Computed values

[r2SCAN meta-GGA] Pt₂NiCu₉ intermetallic (P4/mmm), -3% biaxial strain in the (110) plane (remark: doubtful): N(E) within ~0.4 eV of E_F = 0.411 states/eV per atom
[r2SCAN meta-GGA] BaSrPb₂O₆ (barium strontium lead oxide) (P4/mmm): theoretical band gap E_g = 0.00 eV
[PET-OMAD-S+D3(BJ) (machine-learned potential)] InGa₃Se₃S (P3m1): heat of formation = -0.52 eV per atom
[PET-OMAD-S (machine-learned potential)] PVO₄ (I4₁/a): V/N = 8.7 Å^3/atom; vs measured: PVO4 (Cmcm): volume = 10.65 Å³/atom (diffraction)
[DFT (PBE)] FeNiSi₂ (iron nickel silicide) (P2₁), +2% uniaxial strain along [100]: E_strain = 3.510 meV/atom, longitudinal stress in uniaxial tension (+) or compression (−) = 5.036 GPa
[PBE+U] GdLa₂V₂C₆ (gadolinium lanthanum vanadium carbide) (I4/mmm): lattice parameter along the a axis = 3.906 Å, c = 21.23 Å
[DFT-LDA] PbSnO₂ (lead tin oxide), two-dimensional (2D) nanosheet, +0.75% uniaxial strain along a shortest lattice vector (remark: doubtful): IP = 5.74 eV
[DFT (PBE)] CsKPb₂Cl₆ (cesium potassium lead chloride) (P4/mmm): theoretical band gap E_g = 1.97 eV
[DFT-LDA] Sc₂Pd₃Al₃ intermetallic (P4̄m2), +0.75% biaxial strain in the (001) plane: N(E) within ~0.2 eV of E_F = 0.758 states/eV per atom
[PET-OMAD-S (machine-learned potential)] Nb₄C₃Hf (P6₃/mmc), -1.5% biaxial strain in the (0001) plane: E_strain = 6.971 meV/atom, average in-plane stress (tensile positive) = -5.588 GPa
[PBE0@PBE] GeSiO₄ (P3̄m1): theoretical smallest valence-to-conduction band gap at the same k-point = 6.402 eV
[r2SCAN meta-GGA] NbAl₅ intermetallic (P6₃22): V/N = 16.0 Å^3/atom
[DFT (PBEsol)] L11 PtCo (remark: not the ground state; doubtful: it includes the strain energy of another functional's geometry): heat of formation = 0.06 eV per atom; vs measured: PtCo (P4/mmm): formation enthalpy = -25 kJ/mol (thermochemical compilation)
[DFT (PBEsol)] HfZrSe₄ (hafnium zirconium selenide) (R3̄m): V/N = 21.1 Å^3/atom
[HSE06 hybrid DFT] KLaTi₂O₆ (potassium lanthanum titanium oxide) (Amm2): theoretical band gap E_g = 3.52 eV
[DFT (PBEsol)] BC₂As (Pmm2), +1% biaxial strain in the (100) plane: lattice parameter along the a axis = 2.922 Å, b = 2.968 Å, c = 4.304 Å, theoretical density = 4.883 g/cc, mean NN distance = 1.763 Å, distance from boron to the closest atom in its first coordination shell = 1.700 Å
[r2SCAN+rVV10] HfPt₃Se₈ (hafnium platinum selenide) (C2/m): V/N = 23.1 Å^3/atom
[PET-OMAD-S (machine-learned potential)] CsAg₄Se₃ (cesium silver selenide) (P4/mmm): elastic tensor component C44 = 13.57 GPa, Poisson's ratio from the Hill-averaged bulk and shear moduli = 0.368, longitudinal sound velocity v_l (polycrystalline) = 2.633 km/s, shear sound speed (polycrystalline) = 1.204 km/s, Debye characteristic temperature from elastic data = 139.4 K
[r2SCAN meta-GGA] MnPS₃ (C2/m), +2.25% uniaxial strain along [010] (remark: doubtful: the result may have an error that comes from the set-up or the analysis): largest local spin magnetic moment μ_spin = 4.396 μB; vs measured: unstrained MnPS3 (C2/m): ordered moment = 4.43 μB (for Mn, by neutron diffraction)
[DFT (PBE)] Na₅CoSO₂ (P4/mmm), -1% biaxial strain in the (001) plane: theoretical band gap E_g = 0.76 eV
[GW (G0W0 from PBE)] Ga2ScN3 (P3m1): theoretical smallest valence-to-conduction band gap at the same k-point = 3.100 eV
[r2SCAN meta-GGA] Zn2SSe (P3m1), +1.6% biaxial strain in the (0001) plane, other dimensions held: mean NN distance = 2.393 Å, distance from selenium to the closest atom in its first coordination shell = 2.446 Å, distance from selenium to the furthest atom in its first coordination sphere = 2.474 Å
[DFT (PBEsol)] MgCd₃Zn₄O₈ (magnesium cadmium zinc oxide) (P3m1), -1% biaxial strain in the (0001) plane: m_e* = 0.08 m_0
[DFT (PBE)] SnS₂ (tin sulfide), two-dimensional (2D) nanosheet, +0.75% biaxial strain in its plane: IP = 6.86 eV
[DFT-LDA] MnNi₃ intermetallic (P6̄m2): N(E) within ~0.2 eV of E_F = 1.656 states/eV per atom, average electron speed at the Fermi level = 2.237 10⁵ m/s, spin polarization near the Fermi level = -19.16 %, largest local spin magnetic moment μ_spin = 0.381 μB; vs measured: MnNi3 (Pm-3m): ordered moment = 3.5 μB (for Mn, roughly)
[HSE06@PBE] KO₄Cl (F4̄3m), at 3 GPa: theoretical smallest valence-to-conduction band gap at the same k-point = 7.294 eV; vs measured: KO4Cl (Pnma) at ambient pressure: band gap = 6.0 eV (approximate value)
[B3LYP] SnOS (P213), +1% uniaxial strain along [110]: theoretical smallest valence-to-conduction band gap at the same k-point = 1.170 eV
[DFT-LDA] Ga₂AlB₃N₆ (R3), at 6 GPa (remark: doubtful: the result may have an error that comes from the set-up or the analysis): directional harmonic mean hole mass ⟨1/m_h*⟩⁻¹ = 0.921 m_0
[DFT (PBE)] Fe (I4/mmm), +0.8% biaxial strain in the (001) plane: N(E) within ~0.4 eV of E_F = 1.336 states/eV per atom, max. Γ phonon freq. (computed cell) = 265.1 cm⁻¹, largest local spin magnetic moment μ_spin = 1.588 μB, E_strain = 2.117 meV/atom, average in-plane stress (tensile positive) = 3.758 GPa; vs measured: unstrained Fe (γ, Fm-3m): ordered moment = 0.7 μB (for Fe, neutron diffraction)
[r2SCAN meta-GGA] Pb₄GeSn₃ (P2): heat of formation = 0.14 eV per atom
[DFT-LDA] HfVSe₄ (hafnium vanadium selenide) (Pc) (remark: doubtful: it includes the strain energy of another functional's geometry): heat of formation = -0.82 eV per atom
[DFT (PBEsol)] K₁₀N₃Br (P6̄m2): V/N = 35.7 Å^3/atom